GFN1-xTB (tight binding) run on Ge3C (space group P63mc) (remark: without LO-TO splitting) finished: highest optical phonon frequency at Γ = 521 cm-1
CHGNet 0.3.0 (machine-learned potential) run on Fe2NO5 (space group I41/amd) (remark: without LO-TO splitting) finished: highest optical phonon frequency at Γ = 1075 cm-1
PET-OMat-S+D3(BJ) (machine-learned potential) run on Sc2YAlN4 (space group P4/mmm) (remark: without LO-TO splitting) finished: highest optical phonon frequency at Γ = 787 cm-1
PBE run on NbP (space group P-6m2) (remark: without LO-TO splitting) finished: highest optical phonon frequency at Γ = 357 cm-1 [experimental value: NbP (non-centrosymmetric body-centred tetragonal (NbAs type), I41md): highest zone-centre phonon 389.2 cm⁻¹ (single crystal, 300 K, polarized micro-Raman)]
PBEsol run on MgZn2O3 (space group P-3m1) (remark: without LO-TO splitting) finished: highest optical phonon frequency at Γ = 560 cm-1
r2SCAN run on TiGeO4 (space group F-43m), 1.5 GPa (remark: without LO-TO splitting) finished: highest optical phonon frequency at Γ = 1064 cm-1
SevenNet-l3i5 (machine-learned potential) run on Fe2RuNi (space group P2/m) (remark: without LO-TO splitting) finished: highest optical phonon frequency at Γ = 277 cm-1
PBEsol run on GaAl2N3 (space group P3m1), uniaxial strain ∥ [0001]: +1% (remark: without LO-TO splitting) finished: highest optical phonon frequency at Γ = 762 cm-1